DFT results

Crystal & Space group & System & Method & Remark & Result & measured \\
\hline
InAg3O2 & Cmme & - & LDA+U & - & DOS near E$_F$ (about ±0.4 eV) 0.151 states/eV per atom & - \\
rutile-type zirconium oxide & P4$_2$/mnm & (100) biaxial strain, ε = -2.4% & GGA-PBE & - & E(ε) − E(0) 13.91 meV atom⁻¹; mean in-plane stress (negative in compression) -6.912 GPa & - \\
ReS5SeW2 & - & two-dimensional crystal & LDA & doubtful & WF 4.0 eV & - \\
hexagonal WReS$_4$ & P$\bar{6}$m2 & - & LDA & doubtful: it includes the strain energy of another functional's geometry & formation energy per atom -0.7 eV/atom & - \\
orthorhombic SiSnO$_4$ & Cmmm & - & r2SCAN+D3(BJ) & - & calculated VBM–CBM gap 3.1 eV & - \\
rhombohedral NbSbCl & R3m & - & PBE+D3(BJ) & - & density 6.226 g/cm3; nearest-neighbor distance averaged over all atoms 2.661 Å; lattice parameter a 3.166 Å; lattice parameter c 23.06 Å; ⟨d⟩ from the Sb site to its 3 NNs 2.975 Å & - \\
tetragonal PbSn & I$\bar{4}$m2 & - & GGA-PBE & - & lattice parameter a 6.114 Å; lattice parameter c 3.305 Å; density 8.760 g/cm3; nearest-neighbor distance averaged over all atoms 3.167 Å & - \\
Heusler MnCo$_2$Si & - & at 5 GPa & GGA-PBEsol & - & net magnetic moment μ 1.2 Bohr magnetons per atom & MnCo2Si (L2_1 Heusler, Fm-3m) at ambient pressure: saturation moment per atom = 1.23 μB \\
rock-salt zirconium mononitride & - & - & GGA-PBEsol & - & atomic volume 12 Å3/atom & volume = 11.99 Å³/atom (diffraction) \\
monoclinic HfZr$_2$TiSi$_4$ & Pm & - & GGA-PBE & - & atomic volume 17 Å3/atom & - \\
orthorhombic GaAlPSb & I2$_1$2$_1$2$_1$ & - & SevenNet-0+D3(BJ) (machine-learned potential) & - & bulk modulus B 67 GPa & - \\
TaAs2 & C2/m & - & PW91 & - & atomic volume 18 Å3/atom & - \\